DFT results

Crystal  Symmetry  System  Method  Remark  Cell volume per atom [Å^3/atom]  experimental value
Sc2TiInO6  R3  at 4 GPa  r²SCAN  -  11.5  -
PtCo₄Ni  P3m1, trigonal  -  GGA-PBEsol  -  11.4  -
Y3ScO6  R3  -0.8% uniaxial strain along [0001]  r2SCAN+D3(BJ)-ATM  -  13.6  -
CdSc₂SiO₆  R3, rhombohedral  -  GGA-PBEsol  -  10.7  -
Co₂Ni₃Pt₃Al₄  Pm, monoclinic  -  GGA-PBEsol  -  12.6  -
MgLaCu₂Sb₂  P3̄m1, trigonal  -  GGA-PBEsol  -  20.9  -
Sc₂Au₂Cd₃  R3̄m, rhombohedral  biaxially strained by -3.6% in the (0001) plane  PET-MAD-S 1.6 (machine-learned potential)  -  19.8  -
Pd₈CuAuIn₆  I4/mmm, tetragonal  -  SevenNet-l3i5 (machine-learned potential)  -  17.4  -
Cd₇Se₃Te₄  R3m, rhombohedral  -  r²SCAN  -  32.5  -
C14 TiCr₂  -  biaxially strained by -2.25% in the (101̄0) plane  HSE06  -  12.7  unstrained TiCr2 (P63/mmc): volume = 14.05 Å³/atom (diffraction)
Mg₂Hf₂SbAs  Cmcm, orthorhombic  biaxially strained by +1% in the (001) plane  PET-OMat-S (machine-learned potential)  -  22.2  -
chalcopyrite silver aluminum selenide  -  uniaxial strain ε = -1% along [001]  r²SCAN  -  24.5  unstrained AgAlSe2 (I-42d): volume = 23.83 Å³/atom (diffraction)
Lu₂SbO₂  I4/mmm, tetragonal  -  HSE06  -  18.6  -
VSn₄Te₁₀  P3̄m1, trigonal  uniaxial strain ε = -2% along [112̄0]  rVV10  -  31.7  -
Y4SnN5  I4/m  -  BEEF-vdW  -  14.9  -
Cs₂KRbMg₂Cd₂Sb₄  Fmm2, orthorhombic  uniaxial strain ε = +1.2% along [100]  r²SCAN  -  35.7  -
HgCoC₄N₄Se₄  I4̄, tetragonal  biaxially strained by -0.8% in the (001) plane  GGA-PBEsol  doubtful: it relaxed to a cell whose proportions differ from the given one's by over 8%  21.5  unstrained HgCoC4N4Se4 (I-4): volume = 21.00 Å³/atom (213 K, diffraction)
SrO  Pm-3m  at 20 GPa  LDA  -  12.3  SrO (Fm-3m) at ambient pressure: volume = 14.99 Å³/atom (diffraction)
fergusonite YNbO4  C2/c  -  r²SCAN  -  12.3  volume = 12.22 Å³/atom (diffraction)
Mn₂RuGa  P4/mmm, tetragonal  pressurized to 8 GPa  MACE-MPA-0 (machine-learned potential)  doubtful: it relaxed to a cell whose proportions differ from the given one's by over 8%  13.0  -
CdZnSSe  P6₃mc, hexagonal  biaxially strained by -1% in the (101̄0) plane  r²SCAN  -  23.8  -
CaLa2Ag6  P6/mmm  -1.6% uniaxial strain along [11-20]  GGA-PBEsol  -  23.1  -
BaAl₂TiO₆  R3̄, rhombohedral  -  r²SCAN  -  13.5  -
NbVInC  P3̄m1, trigonal  -  r²SCAN  -  14.6  -
LuAlH₆  R3̄m, rhombohedral  pressurized to 2 GPa  GGA-PBEsol  -  7.6  -
Na2PbHfSe4  P2/m  -  SCAN+rVV10  -  24.8  -
natrochalcite-type RbH₃Cu₂S₂O₁₀  -  -  r²SCAN  not the ground state  11.0  -
LuS₂  P2₁/c, monoclinic  -  r²SCAN  -  19.1  -
InGaAsSb  P4/mmm  at 1.5 GPa  optB88-vdW  -  24.6  -
TiTa₃B₄  Pmm2, orthorhombic  -  GGA-PBEsol  -  10.9  -
Si₅S₆  C2/m, monoclinic  -  GGA-PBEsol  -  16.9  -
MgSnS₃  R3̄, rhombohedral  -  rev-vdW-DF2  -  21.2  -